At the DFT (r2SCAN) level, YLaSi2O7 [C2] shows an energy of formation of -3.47 eV/atom. At the DFT (r2SCAN) level, Zr₄CN₃ [C2/m] (remark: doubtful: it includes the strain energy of another functional's geometry) shows an energy of formation of -1.65 eV/atom. According to DFT-LDA, ordered Mg₀.₅Cd₀.₅SnO₃ [R3] (remark: doubtful: it includes the strain energy of another functional's geometry) has an energy of formation of -2.05 eV/atom. According to PET-MAD-S 1.6 (machine-learned potential), SnGeSeTe [R3m] has an energy of formation of -0.22 eV/atom. According to AM05, ordered Si₀.₅Ge₀.₄Sn₀.₁ [R3m] (remark: doubtful: it includes the strain energy of another functional's geometry) has an energy of formation of 0.06 eV/atom. According to MACE-MPA-0 (machine-learned potential), ordered In₀.₅Ga₀.₅As₀.₇₅Sb₀.₂₅ [R3m] has an energy of formation of -0.23 eV/atom. At the DFT (r2SCAN) level, vacancy-ordered double perovskite Cs2TeCl6 [Fm-3m] (remark: doubtful: it includes the strain energy of another functional's geometry) shows an energy of formation of -1.54 eV/atom. At the SevenNet-l3i5 (machine-learned potential) level, potassium bismuthate [R3̄c] shows an energy of formation of -1.09 eV/atom. At the MACE-MPA-0 (machine-learned potential) level, Ge₂N₂O [Cmc2₁] shows an energy of formation of -0.64 eV/atom. According to DFT (PBE), ordered Sn₀.₂₅Ge₀.₂₅Si₀.₅O₂ [P1] has an energy of formation of -2.06 eV/atom. At the DFT (r2SCAN) level, C54 TiSi2 [Fddd] shows an energy of formation of -0.53 eV/atom. As measured, it has a formation enthalpy of -0.59 eV per atom (give or take 0.029, by high-temperature calorimetry). At the DFT (PBEsol) level, WRuO4 [Cmmm] shows an energy of formation of -1.59 eV/atom. At the PET-OMat-S (machine-learned potential) level, ordered Al₁.₅In₀.₅GaTe₂S₂ [Pm] shows an energy of formation of -0.45 eV/atom. At the PET-OMat-S (machine-learned potential) level, Ni₂AlBi [Pmn2₁] shows an energy of formation of -0.18 eV/atom. According to PET-OMat-S (machine-learned potential), BaSr3Pb4 [Cm] has an energy of formation of -0.56 eV/atom. At the DFT (r2SCAN) level, ilmenite magnesium titanium trioxide shows an energy of formation of -3.29 eV/atom. Experimentally, MgTiO3 (R-3) has a formation enthalpy of -1570 kJ/mol (298 K, Kubaschewski's thermochemical tables). According to DFT (r2SCAN), clausthalite (lead monoselenide) (remark: doubtful: it includes the strain energy of another functional's geometry) has an energy of formation of -0.68 eV/atom. In experiments on it, the formation enthalpy is -102.9 kJ/mol (298 K). According to PET-OMAD-S (machine-learned potential), ordered CdS₀.₅Se₀.₃₇₅Te₀.₁₂₅ [Pm] has an energy of formation of -0.56 eV/atom. At the rev-vdW-DF2 level, Cr₂F₃Cl₃ [R3] shows an energy of formation of -1.90 eV/atom. At the DFT-LDA level, ordered GeS₀.₂₅Se₀.₂₅Te₀.₅ [Pm] (remark: doubtful: it includes the strain energy of another functional's geometry) shows an energy of formation of -0.12 eV/atom. According to DFT (r2SCAN), PdNiSi₂ [P2₁/m] (remark: doubtful: it includes the strain energy of another functional's geometry) has an energy of formation of -0.46 eV/atom. According to DFT (PBE), Al₃In₃P₄As₂ [Cm] has an energy of formation of -0.41 eV/atom. According to MACE-MPA-0 (machine-learned potential), ordered Hf₀.₂₅Zr₀.₇₅O₂ [C222] has an energy of formation of -3.56 eV/atom. According to PET-OMat-S+D3(BJ) (machine-learned potential), an atomically thin sheet of SnPtS₄ [P2/m] (1 layer) has an energy of formation of -0.43 eV/atom. At the DFT (r2SCAN) level, ordered SnS₁.₂₅Te₀.₂₅Se₀.₅ [Cm] shows an energy of formation of -0.42 eV/atom. According to DFT (PBEsol), ZrNbCN [P3m1] has an energy of formation of -1.18 eV/atom. At the PET-MAD-S 1.6 (machine-learned potential) level, Ga₃Al₃P₂As₄ [Cm] shows an energy of formation of -0.56 eV/atom. According to SevenNet-0 (machine-learned potential), an atomically thin sheet of 1T-stannic sulfide (1 layer) (remark: doubtful: it includes the strain energy of another functional's geometry) has an energy of formation of -0.39 eV/atom. According to DFT-LDA, AgGaTe2 [I-42d] (remark: doubtful: it includes the strain energy of another functional's geometry) has an energy of formation of -0.19 eV/atom. When it is measured, the formation enthalpy is -140.2 kJ/mol. At the PBE+D3(BJ) level, rock-salt zinc monoxide [Fm3̄m] (remark: doubtful: it includes the strain energy of another functional's geometry) shows an energy of formation of -1.34 eV/atom. When ZnO (P63mc) is measured, the formation enthalpy is -348.28 kJ/mol (298.15 K). According to SevenNet-l3i5 (machine-learned potential), romarchite (tin(II) oxide) (remark: doubtful: it includes the strain energy of another functional's geometry) has an energy of formation of -1.27 eV/atom. As measured, it has a formation enthalpy of -285.8 kJ/mol, or -1.481 eV/atom (298 K). According to DFT (PBE), InGaSc6N8 [Fmm2] has an energy of formation of -1.33 eV/atom.